First-principles data

Q: What does AM05 give for CdIn6W3Zn2 (space group Fmmm) (in the unit cell of W3Zn2CdAl6)?
A: The density of states within about 0.4 eV of the Fermi level is 0.220 states/eV per atom.

Q: What does hybrid DFT (HSE06) give for IrKSe2 (space group R-3m)?
A: The mean electron effective mass is 0.32 electron masses.

Task: estimate the GFN1-xTB (tight binding) result for AlIn3P3Sb (space group R3m).
Answer: volume 26 Å³ per atom

Task: estimate the DFT (r2SCAN) result for Ba3O4Sr (space group Cmmm).
Answer: lowest optical phonon at the zone centre (negative if imaginary) 63.68 cm⁻¹

Task: estimate the DFT (PBEsol) result for MoIr (space group P4/mmm).
Answer: density of states within about 0.2 eV of the Fermi level 0.520 states/eV per atom and mean Fermi velocity 7.300 10⁵ m/s

Task: estimate the DFT (PBEsol) result for GdSnAl3 (space group I4mm).
Answer: formation energy -0.2 eV per atom

Q: What does DFT (PBEsol) give for Al3Fe3Pt2RuTi3 (space group Imm2)?
A: The density is 9.291 g/cm³, the mean distance to the nearest neighbour is 2.547 Å, the lattice constant a is 4.171 Å, the lattice constant b is 12.52 Å, the lattice constant c is 6.048 Å and the mean distance from Ru to its 8 nearest neighbours is 2.540 Å.

Q: What does r2SCAN0 give for KTaO3 (space group Pm-3m) (+3.6% shear strain between [110] and [001])?
A: The theoretical smallest direct gap is 5.098 eV.
Experiment gives unstrained KTaO3 (Pm-3m) a smallest direct gap of 4.35 eV (single crystal, spectroscopic ellipsometry).